Computed values

According to PET-OMat-S (machine-learned potential), wurtzite lithium chloride has a G_H of 9.06 GPa, an E_VRH of 24.20 GPa, a C11 of 36.57 GPa, a C12 of 19.55 GPa, a C13 of 17.61 GPa and a C33 of 37.74 GPa. As measured, LiCl (Fm-3m) has a shear modulus of 19.3 GPa. As measured, LiCl (NaCl structure, Fm-3m) has a Young's modulus of 47.97 GPa (polycrystal, 298 K, Voigt-Reuss-Hill average of single-crystal constants, from single-crystal elastic constants). According to PBE, SiC (silicon carbide) [No. 156] has a G_H of 184.1 GPa, an E_VRH of 429.2 GPa and a relative energy E_rel (reference: P63mc structure) of 0.99 meV per atom. Experimentally, SiC (mixed 4H and 6H, P63mc) has a Young's modulus of 440 GPa (ceramic, 1 wt% C added, 0.22 wt% O in powder, mainly 6H). Experimentally, SiC (α, P63mc) has a shear modulus of 200 GPa. According to PBEsol, B1 aluminum nitride (keeping the TiN lattice) has a G_H of 147.5 GPa, an E_VRH of 339.0 GPa, a C11 of 241.6 GPa, a C12 of 120.7 GPa and a C44 of 264.0 GPa. In the lab, unstrained AlN (P63mc) shows a shear modulus of 130 GPa (polycrystal, ultrasonic) and a Young's modulus of 310 GPa (ceramic, 99.8% purity). At the PET-OMat-S (machine-learned potential) level, Sn2Si4C5Ge [No. 6] shows a G_H of 100.7 GPa, an E_VRH of 243.5 GPa, an isotropic Poisson ratio (VRH) of 0.210, an empirical-model Hv of 15.20 GPa, a polycrystalline longitudinal elastic wave velocity v_l of 7.535 km/s and a polycrystalline shear wave velocity of 4.567 km/s. At the PET-OMat-S (machine-learned potential) level, CoPt3Si4 [No. 6] shows a G_H of 75.09 GPa, an E_VRH of 197.9 GPa, an isotropic Poisson ratio (VRH) of 0.318, a polycrystalline longitudinal elastic wave velocity v_l of 5.075 km/s, a polycrystalline shear wave velocity of 2.622 km/s and a θ_D^el of 359.4 K. According to MACE-MPA-0 (machine-learned potential), Mn2GaAlGe2 [P4mm] has a G_H of 52.26 GPa, an E_VRH of 133.5 GPa, a C11 of 156.0 GPa, a C12 of 49.12 GPa, a C13 of 70.14 GPa and a C33 of 233.9 GPa. According to PET-OMAD-S (machine-learned potential), Li2SnMoO6 [R3] has a G_H of 82.12 GPa, an E_VRH of 201.7 GPa, a C11 of 216.9 GPa, a C12 of 53.54 GPa, a C13 of 84.40 GPa and a C33 of 243.6 GPa. At the PET-MAD-S 1.6 (machine-learned potential) level, PbCs2F6 [No. 225] shows a G_H of 13.25 GPa, an E_VRH of 30.84 GPa, a C11 of 31.57 GPa, a C12 of 7.13 GPa, a C44 of 13.99 GPa and an isotropic Poisson ratio (VRH) of 0.164.